DFT results

1. CaAg₂GeSe₄ (I222, #23): HSE06 calculated bandgap 0.6 eV
2. Nd₃In₄Ge (neodymium indium germanide) (I4/mcm, #140): r²SCAN (remark: 4f levels left out) calculated bandgap 0.0 eV
3. CaThN2 (R-3m): r2SCANh calculated bandgap 2.2 eV
4. ZrCu (Cm): r²SCAN calculated bandgap 0.0 eV
5. Sc-Pd compound Sc₃Pd₅ (Cmmm, #65): r²SCAN calculated bandgap 0.0 eV
6. inverse trirutile Cr₂WO₆ (P4₂/mnm, #136): r2SCAN+U calculated bandgap 1.8 eV
7. Zn₂Si₂As₃P (C2, #5): HSE06 calculated bandgap 1.8 eV
8. InS (indium sulfide) (I4/mmm, #139): HSE06 calculated bandgap 0.6 eV; vs expt.: InS (orthorhombic, Pnnm): band gap = 2.11 eV (single crystal, 10 K, optical absorption)
9. Hf₆PtC₄ (hafnium platinum carbide) (Cmcm, #63): r²SCAN calculated bandgap 0.0 eV
10. AgMg₂InS₄ (silver magnesium indium sulfide) (Cm, #8): HSE06 calculated bandgap 1.7 eV
11. Na₂Er₂B₂TeO₁₀ (P2₁/c, #14): HSE06 (remark: 4f levels left out) calculated bandgap 5.0 eV
12. Rb₂CuBr₅ (rubidium copper bromide) (I4mm, #107): HSE06 calculated bandgap 0.9 eV
13. MgNiF₆ (magnesium nickel fluoride) (R3̄, #148): DD-RSH-CAM calculated bandgap 7.6 eV
14. MgHg2Te3 (Cc): HSE06 with spin-orbit coupling calculated bandgap 0.8 eV
15. LaSeI (R3̄m, #166): HSE06 calculated bandgap 3.3 eV
16. GaCrO3 (R-3): HSE06 calculated bandgap 5.1 eV
17. BaSrCoN₂ (barium strontium cobalt nitride) (C2/m, #12): HSE06 calculated bandgap 1.6 eV
18. ScSeS (Cmcm): r2SCAN+rVV10 calculated bandgap 0.0 eV
19. TlScO₂ (thallium scandium oxide) (Pmmn, #59): G0W0 with spin-orbit coupling calculated bandgap 1.2 eV
20. BaGa(BO₃)F₂ (P6₃/m, #176): r²SCAN calculated bandgap 6.0 eV
21. O3-NaCrO₂ (R3̄m, #166): HSE06 calculated bandgap 4.9 eV
22. Sr₅Bi₃N (strontium bismuth nitride) (P6₃/mcm, #193): r2SCAN+rVV10 calculated bandgap 0.0 eV
23. Sr₂MnMoO₆ (strontium manganese molybdenum oxide) (I4/mmm, #139): HSE06 calculated bandgap 0.3 eV
24. KY2CuS4 (Cmcm): HSE06 calculated bandgap 1.9 eV
25. TbCuO2 (R-3m): HSE06 (remark: 4f levels left out) calculated bandgap 3.9 eV
26. RaSiO₃ (R3̄m, #166): r²SCAN calculated bandgap 3.6 eV
27. CaGeO₃ perovskite (Pnma, #62): r2SCAN+rVV10 calculated bandgap 3.0 eV
28. Cs₂Sn₂O₃ (cesium tin oxide) (Pnma, #62): HSE06 calculated bandgap 3.4 eV
29. Ti₆OF (P3̄1c, #163): r²SCAN calculated bandgap 0.0 eV
30. Be₃N₂ (beryllium nitride) (Ia3̄, #206): HSE06 calculated bandgap 4.6 eV; vs expt.: Be3N2 (Ia-3): band gap = 3.8 eV (film, ellipsometry)
31. AuAlTe2 (Ibam): DD-RSH-CAM with spin-orbit coupling calculated bandgap 1.6 eV
32. ZnAlON (P3m1, #156): evGW0 calculated bandgap 4.8 eV